First-principles data

* Cd2Zn2Se3Te (Pm, #6), neutral Cd_Te center (next to 1 Cd and 3 Zn), 32-atom host supercell: r2SCAN meta-GGA calculated largest gap near E_F 0.269 eV, calculated energy of the lowest unoccupied state relative to the highest occupied state 0.269 eV
* Ag2GeS3 (Cc, #9): GGA-PBEsol calculated largest gap near E_F 0.290 eV, calculated energy of the lowest unoccupied state relative to the highest occupied state 0.290 eV [lab value: Ag2GeS3 (Cmc21): band gap 1.98 eV (optical absorption edge)]
* In4P3Sb (Pmm2, #25): HSE06 hybrid DFT calculated largest gap near E_F 0.568 eV, calculated energy of the lowest unoccupied state relative to the highest occupied state 0.568 eV
* wurtzite zinc telluride (P6_3mc, #186): HSE06 hybrid DFT calculated largest gap near E_F 2.186 eV, calculated energy of the lowest unoccupied state relative to the highest occupied state 2.186 eV [lab value: ZnTe (P63mc): band gap 2.3 eV (nanostructure, micro-photoluminescence of single nanowires at room temperature)]
* Sn4SSe7, Bi_Se center (site 7 of 7) in a sheet, site fraction 1/21: r2SCAN meta-GGA calculated largest gap near E_F 0.289 eV, calculated energy of the lowest unoccupied state relative to the highest occupied state 0.000 eV
* Al3P2As (P-4m2, #115), neutral Al_As center, 48-atom host supercell: HSE06 hybrid DFT (remark: doubtful: a missing or small moment may come from starting with too little spin, or none) calculated largest gap near E_F 0.345 eV, calculated energy of the lowest unoccupied state relative to the highest occupied state 0.000 eV, net spin magnetization integrated over the cell 0.000 Bohr magnetons, maximum site-projected spin moment 0.000 Bohr magnetons
* Sc2GaAlN4 (P2/m), In substituting for Al, 1 in 4: r2SCAN meta-GGA calculated largest gap near E_F 1.746 eV, calculated energy of the lowest unoccupied state relative to the highest occupied state 1.746 eV
* chalcopyrite copper indium diselenide (I-42d, #122), Ni_Cu center, site fraction 1/8: HSE06 hybrid DFT calculated largest gap near E_F 0.536 eV, calculated energy of the lowest unoccupied state relative to the highest occupied state 0.536 eV, net spin magnetization integrated over the cell 1 Bohr magnetons, maximum site-projected spin moment 0.929 Bohr magnetons [lab value: undoped CuInSe2 (I-42d): band gap 1.04 eV (298 K)]
* hafnium titanate (P2_1, #4), neutral Hf_Ti center, 24-atom host supercell: r2SCAN meta-GGA calculated largest gap near E_F 3.235 eV, calculated energy of the lowest unoccupied state relative to the highest occupied state 3.235 eV [lab value: HfTiO4 (orthorhombic, Pbcn): optical gap 3.42 eV (film, annealed, indirect allowed transition, XPS Hf:Ti 0.38:0.62, optical absorption)]
* magnesium cyanamide (R-3m, #166), Ca_Mg center, site fraction 1/16: N12 calculated largest gap near E_F 3.947 eV, calculated energy of the lowest unoccupied state relative to the highest occupied state 3.947 eV
* NaAg2SbBr6 (R3, #146): HSE06 hybrid DFT calculated largest gap near E_F 3.372 eV, calculated energy of the lowest unoccupied state relative to the highest occupied state 3.372 eV
* MgCd4ZnTe6 (P3m1), Tl substituting for Cd (site 3 of 4), 1 in 12: GGA-PBEsol (remark: doubtful) calculated largest gap near E_F 0.415 eV
* AgTl2CrCl6 (C2/m), neutral Cr interstitial, 30-atom cell: r2SCAN+rVV10 calculated largest gap near E_F 0.920 eV, calculated energy of the lowest unoccupied state relative to the highest occupied state 0.000 eV
* Tl3NbO4 (Imm2, #44): HISS calculated largest gap near E_F 3.780 eV, calculated energy of the lowest unoccupied state relative to the highest occupied state 3.780 eV
* Pb6SnPTe6 (P1), close pair: HSE06 hybrid DFT calculated largest gap near E_F 0.730 eV, calculated energy of the lowest unoccupied state relative to the highest occupied state 0.730 eV
* zinc-blende beryllium polonide: LAK calculated largest gap near E_F 1.996 eV, calculated energy of the lowest unoccupied state relative to the highest occupied state 1.996 eV
* BaGa4O7 (Pmn2_1, #31), Ge_Ga center (site 1 of 2), doped with 6.25% germanium: BEEF-vdW calculated largest gap near E_F 2.560 eV, calculated energy of the lowest unoccupied state relative to the highest occupied state 0.000 eV
* geikielite (magnesium titanate): TM calculated largest gap near E_F 3.749 eV, calculated energy of the lowest unoccupied state relative to the highest occupied state 3.749 eV [lab value: band gap 3.7 eV (geikielite)]
* In3Al5PAs7 (Cm, #8): HSE06 hybrid DFT calculated largest gap near E_F 1.419 eV, calculated energy of the lowest unoccupied state relative to the highest occupied state 1.419 eV
* MnHfF6 (R-3, #148): DD-r2SCANH calculated largest gap near E_F 9.518 eV, calculated energy of the lowest unoccupied state relative to the highest occupied state 9.518 eV, maximum site-projected spin moment 4.535 Bohr magnetons
* Cd7Se5Te2 (I-4m2): HSE06 hybrid DFT calculated largest gap near E_F 1.261 eV, calculated energy of the lowest unoccupied state relative to the highest occupied state 1.261 eV
* HgZnSSe (Cm): HSE06 hybrid DFT calculated largest gap near E_F 0.705 eV, calculated energy of the lowest unoccupied state relative to the highest occupied state 0.705 eV
* zirconium silicate (I4_1/amd, #141), Ru_Si center, site fraction 1/8: DD-RSH-CAM (remark: doubtful) calculated largest gap near E_F 3.890 eV [lab value: undoped ZrSiO4 (I41/amd): band gap 7.1 eV (estimate from synchrotron-excited luminescence spectra)]
* SnGeSi2O8 (P2/m, #10), neutral Vac_Si center, 48-atom host supercell: N12 calculated largest gap near E_F 2.393 eV, calculated energy of the lowest unoccupied state relative to the highest occupied state 0.000 eV